## trigonal SiC (space group P3m1)
non-SCC DFTB (tight binding) results
average volume per atom: 10.5 A^3/atom
experimental value: SiC (R3m): volume = 10.33 Å³/atom (diffraction)

## orthorhombic W2PtNi (space group Pmmm), under biaxial strain of +0.5% in the (001) plane
EAM (force field) results
average volume per atom: 15.3 A^3/atom

## monoclinic PtNiGeSi (space group P21/m)
AM05 results
DOS near EF (about ±0.2 eV): 0.363 states/eV per atom

## tetragonal BaLiAgGeSe4 (space group I-4), +3% [001] uniaxial strain
r2SCAN meta-GGA results
average volume per atom: 26.7 A^3/atom

## rhombohedral AgLi7O4 (space group R-3m)
MACE-MPA-0 (machine-learned potential) results
average volume per atom: 13.5 A^3/atom

## hexagonal PbCdSe2 (space group P-6m2), at the lattice parameters of PbZnSe2
r2SCAN meta-GGA results
DOS near EF (about ±0.2 eV): 0.386 states/eV per atom

## orthorhombic SrAl2HfO6 (space group Imm2)
HSE06@PBE results
computed minimum direct band gap: 5.943 eV

## tetragonal LaNbO4, under biaxial strain of +1.5% in the (001) plane
DFT (PBEsol) results
elastic strain energy: 4.593 meV per atom
average in-plane normal stress (+ tensile, − compressive): 3.550 GPa

## tetragonal Pd5CdAs (space group P4/mmm), -1.5% [001] uniaxial strain
MACE-MPA-0 (machine-learned potential) results
average volume per atom: 16.5 A^3/atom

## rhombohedral SnGe2N4 (space group R3m), under biaxial strain of +2.4% in the (0001) plane
rev-vdW-DF2 results
computed minimum direct band gap: 0.410 eV

## monoclinic In6As5Sb (space group Pm), [010], [100] shear strain component = +3%
PBE0 results
remark: doubtful: the step to a band edge, which was taken from another method's bands, may not hold here
computed minimum direct band gap: 0.495 eV

## orthorhombic Ni2InSb (space group Pmn21), under uniaxial strain of +2% in the [100] direction, other dimensions fixed
DFT (PBE) results
DOS near EF (about ±0.2 eV): 0.380 states/eV per atom
elastic strain energy: 2.700 meV per atom
applied uniaxial stress (σ > 0 for tension): 2.575 GPa

## orthorhombic ScTi3C4 (space group Cmmm)
DFT (PBEsol) results
average volume per atom: 10.4 A^3/atom

## rutile TiO2 (space group P42/mnm), at 2.5 GPa
Buckingham (force field) results
average volume per atom: 10.0 A^3/atom
experimental value: TiO2 (P42/mnm) at ambient pressure: volume = 10.41 Å³/atom (diffraction)

## monoclinic RuNi3Ge2Si2 (space group Pm), -3% (001) biaxial strain, out-of-plane dimension fixed
MACE-MPA-0 (machine-learned potential) results
elastic strain energy: 28.99 meV per atom
average in-plane normal stress (+ tensile, − compressive): -12.73 GPa

## MoIrO6 (space group P4/mmm), at 20 GPa
DFT (PBE) results
volume change: -7.702 %

## tetragonal HfZr4N5 (space group I4/m)
WC results
DOS near EF (about ±0.2 eV): 0.318 states/eV per atom

## monoclinic Cu7Zn (space group P2/m), under biaxial strain of +1.6% in the (001) plane
PBE+D3(BJ) results
remark: doubtful: it includes the strain energy of another functional's geometry
elastic strain energy: 15.17 meV per atom

## tetragonal ScNbO4 (space group P-4m2), at p = 10 GPa
DFT (PBE) results
a: 3.467 Å
c lattice constant: 5.103 Å
calculated density: 5.464 g/cm³
average nearest-neighbour interatomic distance: 2.002 Å
shortest Sc–neighbor distance in the first coordination shell: 2.035 Å
first-shell Sc bond distance (max.): 2.035 Å

## WC-type NbN
revPBE results
remark: doubtful: it includes the strain energy of another functional's geometry
enthalpy of formation: -1.02 eV per atom
experimental value: NbN (phase not stated): formation enthalpy = -235.1 kJ/mol (298 K)

## cubic NaLaHfTiO6 (space group F-43m)
DFT (PBE) results
average volume per atom: 12.8 A^3/atom

## trigonal InGaBAs3 (space group P3m1)
SevenNet-l3i5 (machine-learned potential) results
lowest zone-center optical phonon frequency (negative if imaginary): 43.56 1/cm

## hexagonal PrH3O3
r2SCAN meta-GGA results
maximum local spin moment: 1.840 μB

## rhombohedral Ge2TeSe (space group R3m), under biaxial strain of -2% in the (0001) plane
DFT (PBEsol) results
average volume per atom: 23.5 A^3/atom